First-principles data

At the r2SCAN+rVV10 level, GaSSb3Te5 (R3m) (at a pressure of 2 GPa) shows a mean atomic volume of 28.2 Å³ per atom. At the PET-OMat-S+D3(BJ) (machine-learned potential) level, In3N7Sc4 (R3m) (uniaxial [0001] strain of -1.5%) shows a mean atomic volume of 11.7 Å³ per atom. According to HSEsol, AlMg3Y3Zn2 (P-62m) has a mean atomic volume of 22.7 Å³ per atom. At the TM level, Ge2Mo5Ti (P-4m2) shows a mean atomic volume of 15.0 Å³ per atom. According to DFT-PBEsol, Al3N6Sc2Y (P3m1) has a mean atomic volume of 10.2 Å³ per atom. According to PET-MAD-S 1.6 (machine-learned potential), Ag2HgS3SeSn (Cm) (uniaxial [010] strain of -1%) has a mean atomic volume of 25.4 Å³ per atom. At the DFT (LDA) level, Zr3N4 (C2/m) shows a mean atomic volume of 13.0 Å³ per atom. In experiments on Zr3N4 (I-43d), the volume is 10.94 Å³/atom (diffraction). At the vdW-DF3-opt1 level, C2Ge2Pb5Sn (R3m) shows a mean atomic volume of 25.2 Å³ per atom.